First-principles data

1. Pb3ZnS3Te (R3m): HSE06 volume per atom 29.2 Å3/atom
2. Mo2S3Te (P3m1): rVV10 volume per atom 20.2 Å3/atom
3. SiF4 (I-43m), at 2 GPa: PET-MAD-S 1.6+D3(BJ) (machine-learned potential) volume per atom 13.2 Å3/atom; vs experiment: SiF4 (I-43m) at ambient pressure: volume 15.83 Å³/atom (diffraction)
4. Fe2Zn2Ge (P-3m1): PET-OMat-S (machine-learned potential) volume per atom 14.8 Å3/atom
5. In2AlGaSe4 (P1): r2SCAN0 volume per atom 28.1 Å3/atom
6. HfZrAg10 (I4/mmm): r2SCAN volume per atom 18.1 Å3/atom
7. Rb3KSe2 (P-4m2): PBEsol volume per atom 40.5 Å3/atom
8. full-Heusler Ba2AuSb: TM volume per atom 33.9 Å3/atom
9. MgSiF6 (Fm-3m): optB88-vdW volume per atom 12.7 Å3/atom
10. PbSi4C5 (R3m): r2SCAN volume per atom 11.8 Å3/atom
11. Ga4Sb3P (P-43m): rev-vdW-DF2 volume per atom 27.0 Å3/atom
12. TiNbNi2Zn2 (P-3m1), +1% uniaxial deformation along [1-100]: PBEsol volume per atom 13.2 Å3/atom
13. TiMoCAs (P-6m2): rVV10 volume per atom 13.6 Å3/atom
14. chalcopyrite ZnGeN2, -0.5% (001) biaxial strain: N12 volume per atom 11.2 Å3/atom; vs experiment: unstrained ZnGeN2 (Pna21): volume 11.40 Å³/atom (diffraction)
15. Ta2Ru3Al (P4/mmm): SevenNet-l3i5 (machine-learned potential) volume per atom 15.2 Å3/atom
16. K2TaNb5O16 (P1): r2SCAN volume per atom 13.2 Å3/atom
17. HfPd2Pt (P4/mmm): HSE06 volume per atom 15.8 Å3/atom
18. Bi2O2Te (I4/mmm), +1.6% (001) biaxial strain: TM volume per atom 20.3 Å3/atom
19. Zr3Zn (Pm-3m): WC volume per atom 19.8 Å3/atom
20. Hf4Se7S (Cm): BEEF-vdW volume per atom 27.4 Å3/atom
21. GaBNAs (P-6m2), +1% biaxial strain in the (0001) plane: PET-OMAD-S+D3(BJ) (machine-learned potential) volume per atom 15.4 Å3/atom
22. Pb2CdSe2Te (P3m1): CAM-B3LYP volume per atom 29.5 Å3/atom
23. Ti4PdHg (P4/mmm): SevenNet-l3i5 (machine-learned potential) volume per atom 17.2 Å3/atom
24. InAl3N4 (R3m), +1.2% (0001) biaxial strain: CHGNet 0.3.0 (machine-learned potential) volume per atom 12.1 Å3/atom